DFT results

DFT-PBE predicts that a 2D slab of W2SeTe3 (+0.75% uniaxial strain in its plane, at right angles to a shortest lattice vector) has an in-plane transverse strain of -0.124 %.
DFT-PBEsol predicts that NiFeB2 in Amm2 (-2% uniaxial strain along [010]) has a largest Ni–ligand distance in the first coordination shell of 2.124 Å and an average transverse strain of 0.626 %.
PET-OMat-S (machine-learned potential) predicts that Mo3TaCN in Cm (+2.25% biaxial strain in the (001) plane) has an elastic strain energy of 12.89 meV atom⁻¹ and an avg. in-plane stress (+ = tension) of 6.576 GPa.
DFT-PBE gives GaInAsSb in R3m (-4.5% biaxial strain in the (0001) plane) a unit cell dimension a of 4.188 Å, a c of 22.32 Å, a ρ of 5.602 g/cm3, an average nearest-neighbor distance of 2.607 Å, a smallest first-neighbour distance of arsenic of 2.539 Å and a largest As–ligand distance in the first coordination shell of 2.662 Å.
PET-MAD-S 1.6 (machine-learned potential) predicts that Ni2GaBi in Pmc21 has a mean atomic volume of 16 Å³ per atom.
PET-OMat-S (machine-learned potential) predicts that a sheet of GeBiSbSe4 (+1.2% biaxial strain in its plane) has an elastic strain energy of 1.481 meV atom⁻¹ and a mean in-plane stress (σxx + σyy)/2 (negative in compression) of 0.945 N/m.
DFT-PBEsol gives Cd2SeS in P-4m2 (+2% uniaxial strain along [100], other dimensions held) an average nearest-neighbor distance of 2.577 Å, a smallest first-neighbour distance of cadmium of 2.553 Å and a largest Cd–ligand distance in the first coordination shell of 2.643 Å.
PET-OMAD-S (machine-learned potential) gives Hg3S2Se in P3m1 (at 6 GPa) (remark: without LO-TO splitting) a highest phonon wavenumber at q = 0 (without LO–TO splitting) of 307 cm⁻¹.
DFT (LDA) gives 4H-zinc monosulfide in P63mc an average electronic part of the relative permittivity of 6.118, a long-wavelength index of refraction (isotropic average) of 2.474 and a Δn (ne − no) of 0.011. In experiments on ZnS (F-43m), the electronic permittivity is 5.13. In experiments on ZnS (phase not stated), the refractive index is 2.36 (at 600 nm). In experiments on ZnS (wurtzite, P63mc), the size of the birefringence is 0.004 (single crystal, at 1400 nm).
HSE06@PBE predicts that a 2D slab of zirconium(IV) molybdate has an electron affinity (EA) of 4.9 eV.
PET-MAD-S 1.6 (machine-learned potential) gives Ga5N2P2As in R3m (-1% uniaxial strain along [0001]) a mean atomic volume of 17 Å³ per atom.
DFT-r2SCAN gives ThLi2N2 in P-3 (at 3 GPa) a unit cell dimension a of 6.363 Å, a c of 5.442 Å, a ρ of 7.151 g/cm3, an average nearest-neighbor distance of 2.082 Å, a smallest first-neighbour distance of nitrogen of 1.990 Å and a largest N–ligand distance in the first coordination shell of 2.090 Å. As measured, ThLi2N2 (P-3) at ambient pressure has a = 6.398, c = 5.547 Å (diffraction) and a density of 6.98 g/cm³ (X-ray density).
DFT-r2SCAN predicts that zinc-blende SiGe (+1.8% shear strain between [110] and [001]) has a lowest q = 0 optical phonon frequency ν_opt (minus sign if imaginary) of 411.3 cm⁻¹ and an average electronic part of the relative permittivity of 12.97.
HSEsol gives Na4TiP2O9 in Cmme (+2% uniaxial strain along [001]) a calculated minimum direct band gap of 4.549 eV.
Stillinger-Weber (force field) predicts that Hg2SeS in P-4m2 (-2.4% biaxial strain in the (100) plane) has an elastic strain energy of 8.956 meV atom⁻¹ and an avg. in-plane stress (+ = tension) of -2.245 GPa.
DFT-PBEsol predicts that orthorhombic zinc germanium dinitride in Pna21 has a largest N–ligand distance in the first coordination shell of 2.036 Å.
DFT-PBE predicts that Pb6O in P-31c has a mean atomic volume of 29 Å³ per atom.
SevenNet-l3i5 (machine-learned potential) gives Fe3MoLi4P4 in Amm2 (-2% biaxial strain in the (100) plane) an elastic strain energy of 5.168 meV atom⁻¹ and an avg. in-plane stress (+ = tension) of -3.033 GPa.
DFT-r2SCAN gives NbTa in P4/nmm a mean atomic volume of 18 Å³ per atom.
PBE+D3(BJ) gives 1T-tantalum disulphide a lowest q = 0 optical phonon frequency ν_opt (minus sign if imaginary) of 228.6 cm⁻¹.
PBE+U gives Fe2ErYO6 in Pmc21 a mean atomic volume of 11 Å³ per atom.
rev-vdW-DF2 predicts that germanium(II) selenide in Pnma (on the lattice of GeS) has an average nearest-neighbor distance of 2.552 Å and a mean bond length between the Se site and its 3 nearest neighbours of 2.563 Å.
DFT-PBE predicts that Ti2HfPb3O9 in P-3m1 (-1% biaxial strain in the (10-10) plane) has a calculated bandgap energy of 2.1 eV.
DFT-r2SCAN predicts that AlGaP2 in P3m1 (+1% uniaxial strain along [0001]) has an average transverse strain of -0.171 %.